Calculated properties

According to r2SCAN+rVV10, a neutral O monovacancy (site 3 of 5) in monoclinic Ni2O7PV [Cm] (33-atom cell, μ_i = μ_i(pure element)) has a formation energy of 4.83 eV.

At the HSE06 hybrid DFT level, monoclinic Cl4MgTl2 [C2/m] shows a computed widest gap near the Fermi level of 4.293 eV and a computed gap between filled and empty levels of 4.293 eV.

According to HSE06 hybrid DFT, tetragonal AuCu2Zn [I4/mmm] has a computed band gap of 0.00 eV.

At the BKS (force field) level, stishovite (SiO2) [P42/mnm] shows a volume of 7.6 Å³ per atom. Experimentally, it has a volume of 7.75 Å³/atom (diffraction).

According to HSEsol, the (100) surface plane of monoclinic MgPb4Se5 [C2/m] (slab thickness = 12.2 Å) has an electron affinity of 3.28 eV.

At the HSE06 hybrid DFT level, the (010) surface plane of monoclinic Cd4SeTe4Zn [Cm] (slab thickness = 4.5 Å) shows a computed band gap of 2.81 eV.

At the HISS level, the (11-20) surface plane of hexagonal Gd2Tl [P6_3/mmc] (slab thickness = 5.4 Å) shows a computed band gap of 0.00 eV.

According to vdW-DF, a neutral N interstitial in Ga5AlN6 [C222] (24-atom cell, from the pure elements) (remark: doubtful: it includes the strain energy of another functional's geometry) has a formation energy of 5.41 eV.

At the r2SCAN+rVV10 level, the (110) surface plane of cubic AlIrPdZr [F-43m] (slab thickness = 4.5 Å) (remark: doubtful: it includes the strain energy of another functional's geometry) shows a surface energy of 1.79 J/m².

At the HISS level, a neutral O monovacancy (next to 1 Bi and 1 Ta) in cubic BiK4O12Ta3 [Im-3m] (40-atom simulation cell) shows a computed widest gap near the Fermi level of 2.256 eV and a computed gap between filled and empty levels of 2.256 eV.

According to r2SCAN meta-GGA, neutral H at an interstitial site in trigonal BaCoO2 [P3_121] (36-atom simulation cell) has a net spin moment of the cell of 26 μB and a largest spin moment on one atom of 2.527 μB.

According to DFT (PBEsol), a neutral Ba monovacancy (next to 8 Au and 4 Ge) in orthorhombic Au3Ba2Ge [Pmm2] (24-atom cell, μ_i = μ_i(pure element)) has a formation energy of 2.95 eV.